LaCoAl4 intermetallic (Pmma, orthorhombic), compare: mixture | LDA | V_LDA: 17.27 Å3/atom | LDA-calculated formation enthalpy ΔHf at 0 K: -0.542 eV/atom [experiment: volume 18.40 Å³/atom (diffraction)]
ReOs (P-6m2), compare: elements | LDA | V_LDA: 13.99 Å3/atom | LDA-calculated formation enthalpy ΔHf at 0 K: -0.086 eV/atom